Calculated properties

FeSi-type chromium monosilicide / HSE12s / computed E_gap: 0.00 eV [experiment: band gap = 0 eV (metallic, no gap)]
Ge2STe3 (Cm), -0.8% biaxial strain in the (001) plane / HISS / computed E_gap: 0.79 eV
ZrNiGe (P4/nmm) / DFT (r2SCAN) / computed E_gap: 0.00 eV
ZnAsS3 (C2/m), (001) in-plane biaxial strain of +0.5% / HSE06+D3 / computed E_gap: 2.71 eV
CaLa3 (P-6m2) / hybrid DFT (HSE06) / computed E_gap: 0.00 eV
zincblende zinc sulphide, (111) in-plane biaxial strain of -0.5% / hybrid DFT (HSE06) / computed E_gap: 3.41 eV [experiment: unstrained ZnS (zincblende, F-43m): band gap = 3.66 eV (300 K, direct)]
Ga3InN4 (R3m) / DFT (PBEsol) / computed E_gap: 0.56 eV [experiment: In0.25Ga0.75N (alloy, wurtzite, P63mc): band gap = 2.71 eV (film, spectroscopic ellipsometry)]
CdAlSbO (Cm) / hybrid DFT (HSE06) / computed E_gap: 0.00 eV
selenium(IV) oxide (Pmc2_1), ε = +3% along [010], all other strain components zero / HSE06+D3 / computed E_gap: 5.23 eV
Sr2Cu3Sn (R-3m) / DFT (r2SCAN) / computed E_gap: 0.00 eV
Mg2Sb3As (C2) / DFT (r2SCAN) / computed E_gap: 1.12 eV
Si4C3Ge (Pmm2), 6 GPa / v2-sregTM / computed E_gap: 0.00 eV
Na3Ag2AuF6 (C2/m) / r²SCANh / computed E_gap: 3.18 eV
FeCo2Sb (I4/mmm), -1% biaxial strain in the (001) plane / DFT (PBEsol) / computed E_gap: 0.00 eV
ZrPdP (P-62m) / DFT (PBEsol) / computed E_gap: 0.00 eV
C2F6S (P2_1/m) / DD-r²SCANH / computed E_gap: 9.79 eV
WP2 (Cmc21), +2% biaxial strain in the (100) plane, other dimensions held / mTASK / computed E_gap: 0.00 eV [experiment: unstrained WP2 (Cmc21): band gap = 0 eV (a metal, no gap)]
BaAg2 (P6/mmm) / mBEEF / computed E_gap: 0.00 eV
AlSnSeS (Ima2) / AM05 / computed E_gap: 0.00 eV
Cs2V2Br5Cl (Amm2) / HISS (remark: not the ground state) / computed E_gap: 4.66 eV
In3GaP3As (Pm), -1.5% biaxial strain in the (001) plane / DFT (PBEsol) / computed E_gap: 0.42 eV
YMn2Al2C (P4/mmm) / DFT (r2SCAN) / computed E_gap: 0.00 eV
Cs2MgI2Cl2 (I4/mmm), -2.25% uniaxial strain along [100], other dimensions held / HISS / computed E_gap: 5.06 eV
CsTlO2 (R-3m), (0001) in-plane biaxial strain of -2.25% / DFT (r2SCAN) / computed E_gap: 1.60 eV
Sc4Se3SCl4 (Fmm2), (001) in-plane biaxial strain of -1% / DD-RSH-CAM / computed E_gap: 3.00 eV
CuHg2InTeS3 (P1), with the lattice vectors of CuHg2GaTeS3 / HISS+SOC / computed E_gap: 1.17 eV
RbHI2 (I4/mcm) / DD-r²SCANH / computed E_gap: 6.05 eV
CsAgSiC (Ama2) / r²SCAN+D3(BJ) (remark: doubtful: it relaxed to a cell whose proportions differ from the given one's by over 8%) / computed E_gap: 1.33 eV
PdAuNiIn (Pmmm) / DFT (r2SCAN) / computed E_gap: 0.00 eV
AlSb (P42/mnm) / TM / computed E_gap: 0.82 eV [experiment: AlSb (sphalerite, F-43m): band gap = 1.58 eV (300 K, indirect)]
2H-silver aluminum oxide / DFT (PBEsol) / computed E_gap: 1.57 eV [experiment: AgAlO2 (orthorhombic β, Pna21): band gap = 2.95 eV]
CaMg3Se4 (Cm), at 1 GPa / GW (G₀W₀@r²SCAN) / computed E_gap: 3.41 eV